Simulation summary

crystal & space group & case & functional & remark & result & measured \\
\hline
Si8CGe7 & Amm2 & -1% uniaxial strain along [100] & DFT-r2SCAN & - & lattice constant a 3.783 Å; lattice constant b 15.25 Å; lattice constant c 10.82 Å; density 3.964 g/cm³; mean distance to the nearest neighbour 2.267 Å; shortest distance from Si to its first shell of neighbours 1.946 Å & - \\
cubic Ca$_3$Cd$_8$ & Im$\bar{3}$m & - & DFT-r2SCAN & - & density 6.050 g/cm³; mean distance to the nearest neighbour 3.033 Å; lattice constant a 10.38 Å; mean distance from the Cd site to its first shell of neighbours 3.159 Å & - \\
tetragonal Fe$_3$Pd$_4$Pt & I4/mmm & - & EAM (force field) & - & shear modulus (Hill average) 61.56 GPa; Young's modulus (Hill average) 166.2 GPa; elastic constant C11 237.3 GPa; elastic constant C12 163.2 GPa; elastic constant C13 160.5 GPa; elastic constant C33 218.8 GPa & - \\
hexagonal ordered In$_{0.5}$Ga$_{0.5}$S & P$\bar{6}$m2 & - & PET-OMAD-S+D3(BJ) (machine-learned potential) & without LO-TO splitting & top optical phonon 337 cm⁻¹ & - \\
rorisite (CaFCl) & P4/nmm & - & PET-OMat-S (machine-learned potential) & - & elastic constant C44 27.81 GPa; Poisson's ratio (Hill average) 0.292; longitudinal speed of sound in a polycrystal 5.219 km/s; transverse speed of sound in a polycrystal 2.827 km/s; elastic Debye temperature 360.6 K & - \\
rhombohedral SrZrPt$_2$Bi$_2$ & R3m & - & PET-MAD-S 1.6 (machine-learned potential) & - & lowest optical phonon at the zone centre (negative if imaginary) 45.98 cm⁻¹ & - \\
NaCl-type indium monoarsenide & - & - & DFT-PBEsol & without LO-TO splitting & top optical phonon 124 cm⁻¹ & InAs (F-43m): highest zone-centre phonon = 214.8 cm⁻¹ \\
HfNbCN & R3m & -1% uniaxial strain along [0001] & DFT-PBE & - & mean transverse strain 0.267 % & - \\
trigonal ordered Si$_{0.125}$Ge$_{0.875}$ & P3m1 & - & DFT-PBEsol & - & lattice constant a 3.991 Å; lattice constant c 13.07 Å; density 4.941 g/cm³; mean distance to the nearest neighbour 2.435 Å; shortest distance from Si to its first shell of neighbours 2.399 Å; longest distance from Si to its first shell of neighbours 2.430 Å & - \\
hexagonal TaSi & P6$_3$/mmc & under an applied pressure of 4.5 GPa & MACE-MPA-0 (machine-learned potential) & - & volume 20 Å³ per atom & - \\
monoclinic AsAl$_2$BN$_4$ & Pm & - & DFT-PBE & - & energy of formation -0.5 eV per atom & - \\
rhombohedral Pb$_4$Sn$_3$Se$_7$ & R$\bar{3}$m & R$\bar{3}$m-type order, 29% pairs of dissimilar atoms & DFT-r2SCAN & doubtful: it includes the strain energy of another functional's geometry & energy relative to the R-3m order with 43% unlike pairs -0.743 meV/atom & - \\
monoclinic VMn$_2$Si$_{12}$ & C2/c & - & DFT-PBE & - & lattice constant a 14.61 Å; lattice constant b 5.835 Å; lattice constant c 10.34 Å; β of the conventional cell 106.7 ° & - \\
In2GaP3 & P3m1 & - & PBE+D3 & - & energy of formation -0.3 eV per atom & - \\
gallium(III) antimonide-I & - & - & revPBE & doubtful: the gap is so narrow that the bands may be crossed or inverted & calculated smallest direct gap 0.041 eV & band gap = 0.7 eV (zincblende, 300 K) \\
A-site-ordered spinel CuGaCr$_4$S$_8$ & - & under uniaxial strain of -1% in the [111] direction & DFT-PBE & - & volume 18 Å³ per atom & - \\
ordered In$_{0.5}$Ga$_{0.5}$O & - & 2D sheet & DFT-PBEsol & - & energy of formation -1.3 eV per atom & - \\
trigonal SnZrNb$_2$S$_8$ & P3m1 & +1.6% equibiaxial strain in (0001), other strain components zero & PBE+D3(BJ) & - & density of states within about 0.4 eV of the Fermi level 0.367 states/eV per atom; energy relative to the unstrained cell 5.666 meV/atom; mean in-plane stress, positive in tension 2.693 GPa & - \\
orthorhombic ordered GeS$_{0.5}$Se$_{0.5}$ & Amm2 & - & rev-vdW-DF2 & - & density 4.942 g/cm³; mean distance to the nearest neighbour 2.444 Å; lattice constant a 3.952 Å; lattice constant b 3.940 Å; lattice constant c 11.06 Å; mean distance from the Ge site to its 5 nearest neighbours 2.722 Å & - \\
tetragonal ordered ZnSe$_{0.5}$S$_{0.5}$ & P$\bar{4}$m2 & biaxially strained by -1% in the (001) plane & DFT-PBEsol & - & volume 21 Å³ per atom & - \\
rhombohedral BiSb$_3$SeTe$_5$ & R3m & under uniaxial strain of -3% in the [1$\bar{1}$00] direction & PBE+D3(BJ) & doubtful: the gap is so narrow that the bands may be crossed or inverted & calculated smallest direct gap 0.123 eV & - \\
monoclinic ordered Sn$_{0.5}$Ge$_{0.5}$S$_{0.25}$Te$_{0.75}$ & Cm & - & revPBE & doubtful: it includes the strain energy of another functional's geometry & energy of formation -0.2 eV per atom & - \\
Co5Pt2Cu & P3m1 & - & PET-OMat-S (machine-learned potential) & - & volume 12 Å³ per atom & - \\
rhombohedral thallium gallium ditelluride & R$\bar{3}$m & - & PET-OMat-S (machine-learned potential) & - & shear modulus (Hill average) 7.62 GPa; Young's modulus (Hill average) 21.05 GPa; elastic constant C11 41.13 GPa; elastic constant C12 31.00 GPa; elastic constant C13 20.36 GPa; elastic constant C33 42.49 GPa & - \\
perovskite potassium zinc trifluoride & - & - & DFT-PBE & - & mean electron mass 0.45 electron masses & - \\
chalcopyrite zinc tin diarsenide & - & - & PBE+D3 & - & elastic constant C44 43.05 GPa; Poisson's ratio (Hill average) 0.274; longitudinal speed of sound in a polycrystal 4.373 km/s; transverse speed of sound in a polycrystal 2.439 km/s; elastic Debye temperature 273.9 K & transverse speed of sound = 2.49 km/s, Debye temperature = 266.4 K (calorimetric, extrapolated to 0 K, heat capacity) \\
trigonal ordered Mg$_{0.25}$Hg$_{0.75}$Se$_{0.5}$Te$_{0.5}$ & P3m1 & - & PET-OMat-S (machine-learned potential) & - & lowest optical phonon at the zone centre (negative if imaginary) 12.60 cm⁻¹ & - \\
cubic K$_2$CuBiCl$_6$ & Fm$\bar{3}$m & - & DFT-PBEsol & - & hole mass (harmonic mean over directions) 0.398 m_e & - \\
cubic VMn$_2$Tl & Fm$\bar{3}$m & lattice fixed to that of VMn$_2$Al & DFT-PBEsol & doubtful & mean distance to the nearest neighbour 2.486 Å; mean distance from the Tl site to its 8 nearest neighbours 2.486 Å & - \\
orthorhombic ordered Cs$_{0.5}$K$_{0.5}$CaAs & Pmmm & - & DFT-PBEsol & - & energy of formation -0.6 eV per atom & - \\
trigonal AuNiBi$_2$ & P$\bar{3}$m1 & - & DFT-r2SCAN & - & density of states within about 0.2 eV of the Fermi level 0.453 states/eV per atom; mean Fermi velocity 6.397 10⁵ m/s & - \\
orthorhombic platinum monosilicide & - & under +3% shear between [001] and [100] & DFT-PBE & - & density of states within about 0.2 eV of the Fermi level 0.236 states/eV per atom; energy relative to the unstrained cell 3.862 meV/atom; shear stress 2.695 GPa & - \\